Crystal  Space group  Case  Functional  Remark  Highest-frequency Γ mode without LO–TO splitting [cm-1]  lab value
SnHfCa2O6  Amm2  -  MACE-MPA-0 (machine-learned potential)  without LO-TO splitting  771  -
ZrPCl  P-4m2  -  MACE-MPA-0 (machine-learned potential)  without LO-TO splitting  349  -
Ca2NH  P-3m1  +4.5% shear strain between [11-20] and [1-100]  DFT (LDA)  without LO-TO splitting  789  -
CoCuOSe  R3m  -  PET-MAD-S 1.6 (machine-learned potential)  without LO-TO splitting  660  -
BaCaHf2O6  P4/mmm  -  PET-OMat-S (machine-learned potential)  without LO-TO splitting  806  -
BN  Fmm2  -1% uniaxial strain along [010]  rev-vdW-DF2  without LO-TO splitting  1342  unstrained BN (hexagonal, AA' stacking, P63/mmc): highest zone-centre phonon 1367 cm⁻¹ (infrared spectroscopy)
D022 TaAl3  I4/mmm  -  PET-OMat-S (machine-learned potential)  without LO-TO splitting  349  -
AlSc5N6  R32  -  DFT-PBEsol  without LO-TO splitting  660  -
olivine LiFeAsO4  Pnma  -  MACE-MPA-0 (machine-learned potential)  without LO-TO splitting  802  -
ordered CdS0.5Se0.5  R3m  -  DFT-PBEsol  without LO-TO splitting  264  -
HfWCN  P3m1  -  PET-OMAD-S (machine-learned potential)  without LO-TO splitting  724  -
MgCd2SSe2  I-4m2  -  DFT-PBE  without LO-TO splitting  296  -
ordered K0.5Na0.5Cl  R-3m  -  RPBE  without LO-TO splitting  164  -
InYN2  P4/mmm  -  PET-OMAD-S (machine-learned potential)  without LO-TO splitting  467  -
Rh2O3  R-3c  +3% biaxial strain in the (0001) plane  r2SCAN+D3(BJ)  without LO-TO splitting  607  -
ordered GaP0.5As0.5  P3m1  +2.4% biaxial strain in the (0001) plane, other dimensions held  DFT-PBEsol  without LO-TO splitting  336  -